First-principles data

Compound & Symmetry & Case & measured & Theory & Remark & Result \\
\hline
Ga–As bond cleavage in Ga(OH)2(H2O)-AsH2 (a cluster model of GaAs) by H3PO4 in aqueous solution & - & explicit solvation by 6 further H2O, 1 mol dm⁻³ etchant, mechanism in which the metal first coordinates the new ligand & - & ωB97M-V/SMD//B3LYP-D4 & this method missed its lab check; the change with temperature is unreliable; the metal has fewer neighbors than in many solids, so may react far more easily than its film; the metal may hold too few waters; ωB97M-V's barriers on metals are below measured ones & Gibbs free energy of activation ΔG‡ at 80 °C for the greatest climb from the reactants or any previously reached minimum 82.1 kJ/mol; log10 of the Eyring rate constant per bond (s⁻¹) at 80 °C and 1 M etchant 0.7; Gibbs free energy of activation ΔG‡ at 160 °C for the greatest climb from the reactants or any previously reached minimum 83.3 kJ/mol; log10 of the Eyring rate constant per bond (s⁻¹) at 160 °C and 1 M etchant 2.9 \\
NaAg2 & Fd-3m & - & a = 7.923 Å (diffraction) & DFT (r2SCAN) & - & a 7.921 Å \\
iPrOH adsorbed on 4H-SiC(0001), with one H on each top Si atom & - & coverage 1.02 per nm², intact & - & rev-vdW-DF2//r²SCAN+rVV10 & not checked against measurements & electronic adsorption energy ΔE_ads, exothermic negative -0.24 eV \\
trisilylamine adsorbed on Si(100)-(2×1), with one Cl on each dimer atom & - & adsorbed as the whole molecule, 0.85 per square nanometre & - & RPBE-D3//r²SCAN+rVV10 & not checked against measurements & electronic adsorption energy ΔE_ads, exothermic negative -0.33 eV \\